Calculations on SrMn2BiO6 in I4mm with DFT-r2SCAN yield a net magnetic moment of 0.70 μB per atom. With DFT-PBEsol, we obtain for hcp Ag in P63/mmc a volume of 16.7 Å³ per atom. When it is measured, the volume is 17.81 Å³/atom (diffraction). Calculations on Sb2Se2Te in R3m (constrained to the Ga2Se2Te lattice) with DFT (LDA) yield a calculated band gap of 0.00 eV. With HSEsol, we obtain for TiSiS4 in P-4m2 a calculated smallest direct gap of 2.130 eV. With PET-OMat-S+D3(BJ) (machine-learned potential), we obtain for ordered Sn0.125Si0.875C in Cm a volume of 10.9 Å³ per atom. Calculations on MgSnO2 in Imma (under uniaxial strain of +1.5% in the [010] direction) with DFT-PBEsol yield a calculated smallest direct gap of 1.682 eV. With DFT-r2SCAN, we obtain for NbRe in Cmmm (remark: without LO-TO splitting) a highest zone-center phonon frequency of 241 cm⁻¹. Calculations on In in Pm-3m with DFT-PBE (remark: doubtful) yield a mean Fermi velocity of 12.97 10⁵ m/s.